Fe-Co-Pt compound Fe3Co3Pt2 (space group Pmmm, orthorhombic), +1.5% [100] uniaxial strain by LDA -> net magnetization 1.6 Bohr magnetons per atom
Ag2MnSn (space group Fm-3m), on the lattice of Ni2MnSn by WC -> net magnetization 0.9 Bohr magnetons per atom
TaVO4 (tantalum vanadium oxide) (space group Cmmm, orthorhombic), (001)-layered antiferromagnetic order by PBE -> net magnetization 0.0 Bohr magnetons per atom
MgCoMo2O8 (magnesium cobalt molybdenum oxide) (space group C2/m, monoclinic) by PBE+U -> net magnetization 0.2 Bohr magnetons per atom
NiBr2 (nickel bromide) (space group P-3m1, trigonal), starting from the octahedral 1T polytype by rev-vdW-DF2 -> net magnetization 0.7 Bohr magnetons per atom
La4MnOS6 (space group P6_3mc, hexagonal) by PBE+U (remark: not the ground state) -> net magnetization 0.4 Bohr magnetons per atom
C14 ScFe2 by PBEsol -> net magnetization 0.8 Bohr magnetons per atom; vs expt.: net moment 0.773 μB/atom (at 4 K, from magnetisation isotherms, on a powder)
BaNiF4 (barium nickel fluoride) (space group Cmc2_1, orthorhombic) by vdW-DF -> net magnetization 0.3 Bohr magnetons per atom